Formula, Symmetry, System, Theory, Remark, Result, experiment
Ti2MoZr6N3, "C2/m, monoclinic", -, LDA, doubtful: it includes the strain energy of another functional's geometry, enthalpy of formation -1.08 eV/atom, -
PdSn, "P63/mmc, hexagonal", -, PBEsol, -, resistivity ρ at 300 K 10.6 micro-ohm cm, -
Tl2SBr3Cl3, "Fmm2, orthorhombic", -, HSE06, -, V/N 29.6 Å³ per atom, -
Rb2Au6Se3S, Cm, -, HSE06, -, calculated band gap 1.95 eV, -
TiPS, "Immm, orthorhombic", -, r2SCAN, without LO-TO splitting, highest phonon wavenumber at q = 0 (without LO–TO splitting) 429 1/cm, -
NaCl-type TlBr, -, -, LDA, without LO-TO splitting, highest phonon wavenumber at q = 0 (without LO–TO splitting) 68 1/cm, TlBr (Pm-3m): zone-centre TO phonon = 43 cm⁻¹ (table mostly at 300 K)
BaPdP, "P-6m2, hexagonal", -, r2SCAN, -, V/N 24.4 Å³ per atom, -
Si4GeSn3, Pmm2, -, HSE06, -, V/N 25.4 Å³ per atom, -
B8 AlAs, -, under uniaxial strain of -1% in the [0001] direction, AM05, -, V/N 17.9 Å³ per atom, unstrained AlAs (F-43m): volume = 22.67 Å³/atom (diffraction)
BaCuIn3, Pm-3m, -, HSE06, -, enthalpy of formation -0.18 eV/atom, -
KNa3Te2, P-4m2, -, AM05, -, lowest ω_opt(Γ) (< 0 if imaginary) 62.81 1/cm, -
AgAsCO, "P21/m, monoclinic", -, LDA, -, B0 15 GPa, -